Simulation summary

HfB₂O₅ in P2₁/c, no. 14
functional: vdW-DF2
second-order elastic constant C33: 404 GPa
second-order elastic constant C44: 138 GPa
second-order elastic constant C66: 115 GPa

spinel ZnGa₂O₄ in Fd3̄m, no. 227
functional: LAK
second-order elastic constant C33: 259 GPa
second-order elastic constant C44: 133 GPa
second-order elastic constant C66: 133 GPa

hcp Er
functional: optB88-vdW
second-order elastic constant C33: 93.6 GPa
second-order elastic constant C44: 28.7 GPa
second-order elastic constant C66: 28.8 GPa
expt.: C33 84.45 GPa (hcp, 300 K), C44 27.4 GPa (295 K, measured values compiled by Hearmon)

dimorphite (As₄S₃)
functional: r2SCAN meta-GGA
second-order elastic constant C33: 8.0 GPa
second-order elastic constant C44: 4.5 GPa
second-order elastic constant C66: 4.1 GPa

Ge
functional: vdW-DF3-opt2
second-order elastic constant C33: 107 GPa
second-order elastic constant C44: 57.2 GPa
second-order elastic constant C66: 57.2 GPa
expt.: C44 68 GPa (diamond, 300 K)

rock-salt KBr
functional: revTPSS
second-order elastic constant C33: 30.5 GPa
second-order elastic constant C44: 5.1 GPa
second-order elastic constant C66: 5.1 GPa
expt.: C44 5.2 GPa (single crystal)

rock-salt ZrN in Fm3̄m, no. 225
functional: MS2
second-order elastic constant C33: 569 GPa
second-order elastic constant C44: 123 GPa
second-order elastic constant C66: 123 GPa
expt.: C44 138 GPa (295 K, neutron scattering)

dhcp La
functional: AM05
second-order elastic constant C33: 57.7 GPa
second-order elastic constant C44: 15.9 GPa
second-order elastic constant C66: 17.5 GPa

chalcopyrite CuGaTe₂ in I4̄2d, no. 122
functional: vdW-DF-cx
second-order elastic constant C33: 74.3 GPa
second-order elastic constant C44: 33.1 GPa
second-order elastic constant C66: 33.7 GPa

Ca₄GdO(BO₃)₃ in Cm, no. 8
functional: DFT-LDA
second-order elastic constant C33: 177 GPa
second-order elastic constant C44: 24.6 GPa
second-order elastic constant C66: 51.5 GPa

zircon-type TbPO₄
functional: revPBE
second-order elastic constant C33: 334 GPa
second-order elastic constant C44: 63.2 GPa
second-order elastic constant C66: 17.1 GPa

cubic CdSe in F4̄3m, no. 216
functional: HSE06 hybrid DFT
second-order elastic constant C33: 63.1 GPa
second-order elastic constant C44: 23.8 GPa
second-order elastic constant C66: 23.8 GPa